First-principles data

Within r2SCAN, AuRhMg₂ in Fm-3m is found to have a lattice constant a of 6.324 Å. Within rVV10, a free-standing 2D crystal of SnTi₂ZrSe₈ in C2/m (2 layers) (remark: doubtful: the cells may differ in a second way, such as a distortion that only some of them made, so their differences needn't come from the stated change) is found to have a work function of 5.80 eV. Within HSE06, ZrPbO₃(001) in P2₁/c (11.3 Å film) is found to have an ionization energy of 6.34 eV. Within OFR2, the neutral platinum self-interstitial in PtIrBaO₆ in P312 (27-atom cell) is found to have a net spin moment of the cell of 5 μB and a largest spin moment on one atom of 0.784 μB. Tin on the platinum site in L12 Pt₃Cr in Pm-3m (1 in 24) was studied in r2SCAN, where its density of states within about 0.4 eV of the Fermi level equals 0.955 states/eV per atom, its spin polarisation near the Fermi level equals 58.04 % and its largest spin moment on one atom equals 3.221 μB. Within LDA, Ta₄HfC₅(110) in I4/m (10.0 Å film) is found to have a density of states within about 0.2 eV of the Fermi level of 0.356 states/eV per atom. The (110) surface of LiAuS2 in C2/m (12.6 Å film) was studied in SCAN, where its calculated smallest direct gap equals 0.816 eV. C1b MnNiSb(110) (6.2 Å film) was studied in LDA, where its calculated band gap equals 0.00 eV. In the lab, bulk MnNiSb (C1_b half-Heusler, F-43m) shows a band gap of 0 eV (metallic, no gap). Within LDA, Zr₂O(11-20) in P-3m1 (6.5 Å film) is found to have a calculated band gap of 0.00 eV. Within PBEsol+DMFT, Co₂La₂Mg₃(100) in C2/m (5.0 Å film) is found to have a largest lasting moment of a d shell in the paramagnet of 0.280 μB, a largest instantaneous moment of a d shell of 1.449 μB and a mass enhancement of the quasiparticles of 1.318. Within TM, gallium on the tin site in SnNi₃ in P6₃/mmc (1 in 6) (remark: doubtful: it includes the strain energy of another functional's geometry) is found to have a substitution energy of -0.09 eV. Within HSE06, Zn2Ge2SbP3 in C2 is found to have a calculated band gap of 1.45 eV. Tungsten on the zirconium site in Ga₄ZrSc in F-43m (1 in 4) was studied in r2SCAN+D3(BJ), where its substitution energy equals 2.75 eV. Within HSE06, ZnCuMg₄(100) in I422 (13.1 Å film) (remark: doubtful: it includes the strain energy of another functional's geometry) is found to have a surface energy of 0.96 J/m2. A (111) surface slab of Nb (about 11 Å thick) was studied in TASK, where its density of states within about 0.2 eV of the Fermi level equals 0.605 states/eV per atom. Within Stillinger-Weber (force field), CdHgZn2Te4 in Cm is found to have a lowest optical phonon at the zone centre (negative if imaginary) of 47.72 cm⁻¹. YbPt3 in Pm-3m was studied in HISS, where its calculated band gap equals 0.00 eV. CuNiAl3 in Cmcm was studied in HSE06, where its energy of formation equals -0.31 eV/atom. SnIn₁₃P₈As₄Sb₂ in C2 was studied in r2SCAN, where its lattice constant a equals 6.090 Å, its lattice constant b equals 42.34 Å and its lattice constant c equals 6.091 Å. Within r2SCAN, zinc on the indium site in ReInBa₂O₆ in Fm-3m (1 in 4) is found to have a density of states within about 0.4 eV of the Fermi level of 0.313 states/eV per atom, a spin polarisation near the Fermi level of 99.77 %, a net spin moment of the cell of 7 μB and a largest spin moment on one atom of 0.968 μB. Phosphorus on the sulfur site (next to 3 Ba and 3 Pb) in Pb₂BaS₃ in P-3m1 (16.7% P) was studied in r2SCAN+rVV10 (remark: doubtful: the moment doesn't fit the electron count, so bands are partly filled on this k-mesh), where its net spin moment of the cell equals 0.755 μB and its largest spin moment on one atom equals 0.153 μB. Within BEEF-vdW, TaTiCN in R3m is found to have a density of states within about 0.2 eV of the Fermi level of 0.346 states/eV per atom and a mean Fermi velocity of 6.411 10⁵ m/s. Within r2SCAN+SOC, β-Ta₂N (remark: doubtful: it includes the strain energy of another functional's geometry) is found to have an energy of formation of -1.03 eV/atom. Measurements on Ta2N (P-31m) find a formation enthalpy of -270.7 kJ/mol, or -0.9352 eV/atom (298.15 K, combustion bomb calorimetry). Within r2SCAN+D3(BJ)+SOC, the (100) surface of CsCaBr3 in Cmcm (8.6 Å film) (remark: doubtful: it includes the strain energy of another functional's geometry) is found to have a surface energy of 0.38 J/m2.